DFT results

monoclinic V2WHfC4 (space group No. 12) / DFT (LDA) / computed band-gap energy 0.00 eV
tetragonal iron(III) phosphate (FePO4) (space group No. 88), at 6 GPa / HISS / computed band-gap energy 4.25 eV
rhombohedral Pt3Fe3Mn2 (space group No. 166), same cell size and shape as Mn2Fe3Co3 / PBEsol+DMFT / computed band-gap energy 0.00 eV
CdI2-type hafnium disulphide, -2% [0001] uniaxial strain / r2SCAN+D3(BJ) / computed band-gap energy 1.27 eV; vs observed: unstrained HfS2 (P-3m1): band gap 2.06 eV (20 K, transmittance and thermoreflectance)